Experiment gives Ni2HfGa (Fm-3m) a volume of 13.81 Å³/atom (diffraction). According to r²SCAN+rVV10, Heusler Ni₂HfGa has a cell volume per atom of 13.5 Å³ per atom.

Measurements on RhGa3 (Cmc21) find a volume of 15.56 Å³/atom (diffraction). According to PBEsol, RhGa3 in P42/mnm has a cell volume per atom of 17.1 Å³ per atom.

According to SCAN, Cr3Si-type Nb₃Al has a cell volume per atom of 17.3 Å³ per atom.

According to PBEsol, Bi₄GeTe₇ in P3̄m1 has a cell volume per atom of 32.2 Å³ per atom.

When RbBa2P5O15 (Pc) is measured, the volume is 14.94 Å³/atom (173 K, diffraction). According to HSE06, RbBa₂P₅O₁₅ in Pc has a cell volume per atom of 15.5 Å³ per atom.

When CrO2 (P42/mnm) is measured, the volume is 9.50 Å³/atom (diffraction). According to AM05, rutile CrO₂ has a cell volume per atom of 9.3 Å³ per atom.

Experimentally, CePO4 (P21/c) has a volume of 12.48 Å³/atom (diffraction). According to RPBE, CePO₄ in P2₁/c has a cell volume per atom of 13.4 Å³ per atom.

Experiment gives CoS2 (Pa-3) a volume of 14.16 Å³/atom (295 K, diffraction). According to PET-OMATPES (a learned potential that was trained on r²SCAN), at its own relaxed structure and not DFT's, cattierite (CoS₂) has a cell volume per atom of 14.1 Å³ per atom.

As measured, Fe3C (Pnma) has a volume of 9.67 Å³/atom (100 K, diffraction). According to PBE, cementite (Fe3C) in Pnma has a cell volume per atom of 9.5 Å³ per atom.

In the lab, V3Si (Pm-3n) shows a volume of 13.15 Å³/atom (diffraction). At the RPBE level, A15 V3Si in Pm-3n shows a cell volume per atom of 13.3 Å³ per atom.

As measured, La3LuSe6 (Pnnm) has a volume of 26.68 Å³/atom (193 K, diffraction). At the r2SCAN level, La₃LuSe₆ in Pnnm shows a cell volume per atom of 27.4 Å³ per atom.

Experimentally, BiSeI (Pnma) has a volume of 32.34 Å³/atom (293 K, diffraction). According to r²SCAN+D3, BiSeI in Pnma has a cell volume per atom of 33.2 Å³ per atom.

Experimentally, HfCo2 (Fd-3m) has a volume of 13.68 Å³/atom (diffraction). According to B3LYP, C15 HfCo2 in Fd-3m has a cell volume per atom of 15.1 Å³ per atom.

At the revPBE+D3 level, beta1-Ni₃Si shows a cell volume per atom of 10.2 Å³ per atom.

When Ba2YCu3O7 (Pmmm) is measured, the volume is 13.30 Å³/atom (diffraction). At the revPBE level, Ba₂YCu₃O₇ in Pmmm shows a cell volume per atom of 14.0 Å³ per atom.

When Ag2GeS3 (Cmc21) is measured, the volume is 22.06 Å³/atom (diffraction). At the LAK level, Ag₂GeS₃ in Cmc2₁ shows a cell volume per atom of 23.9 Å³ per atom.

In experiments on Sr(NO3)2 (Pa-3), the volume is 13.09 Å³/atom (diffraction). According to r²SCAN+rVV10, Sr(NO₃)₂ in Pa3̄ has a cell volume per atom of 12.7 Å³ per atom.

According to rVV10, rhombohedral CsGeCl₃ in R3m has a cell volume per atom of 30.4 Å³ per atom.

Measurements on HoFeO3 (Pnma) find a volume of 11.22 Å³/atom (diffraction). According to PBE0, holmium orthoferrite (HoFeO₃) has a cell volume per atom of 11.1 Å³ per atom.

According to PBE+D3, BiCuOSe in P4/nmm has a cell volume per atom of 17.0 Å³ per atom.

When TlCuSe2 (I-42d) is measured, the volume is 24.81 Å³/atom (diffraction). According to r2SCAN, TlCuSe₂ in I4̄2d has a cell volume per atom of 25.7 Å³ per atom.

In experiments on Hf2Cu (I4/mmm), the volume is 18.64 Å³/atom (diffraction). According to SCAN, C11b Hf₂Cu has a cell volume per atom of 18.0 Å³ per atom.

At the rVV10 level, RuGa₂ in Fddd shows a cell volume per atom of 14.8 Å³ per atom.

In experiments on LaNbO4 (C2/c), the volume is 13.85 Å³/atom (diffraction). At the revPBE+D3 level, fergusonite LaNbO₄ in C2/c shows a cell volume per atom of 14.1 Å³ per atom.

In the lab, CdCr2Se4 (Fd-3m) shows a volume of 22.12 Å³/atom (diffraction). According to r²SCAN, at 300 K with vibrations, spinel CdCr₂Se₄ in Fd3̄m has a cell volume per atom of 22.8 Å³ per atom.

Experimentally, ZrAg (P4/nmm) has a volume of 19.85 Å³/atom (diffraction). According to BEEF-vdW, B11 ZrAg in P4/nmm has a cell volume per atom of 20.7 Å³ per atom.

At the vdW-DF3-opt2 level, C15 YFe2 in Fd-3m shows a cell volume per atom of 15.4 Å³ per atom.

As measured, YbIn3 (Pm-3m) has a volume of 24.51 Å³/atom (diffraction). At the rVV10 level, AuCu3-type YbIn₃ shows a cell volume per atom of 25.6 Å³ per atom.

As measured, Be2B (Fm-3m) has a volume of 8.49 Å³/atom (diffraction). At the r²SCAN+D4 level, antifluorite Be₂B shows a cell volume per atom of 7.9 Å³ per atom.

As measured, DyAs (Fm-3m) has a volume of 24.14 Å³/atom (diffraction). According to rev-vdW-DF2, DyAs in Fm3̄m has a cell volume per atom of 24.1 Å³ per atom.

Measurements on KVO3 (Pbcm) find a volume of 15.87 Å³/atom (diffraction). At the PBE level, KVO₃ in Pbcm shows a cell volume per atom of 16.8 Å³ per atom.

At the HSE06 level, NaH₃Se₂O₆ in P2₁/c shows a cell volume per atom of 12.7 Å³ per atom.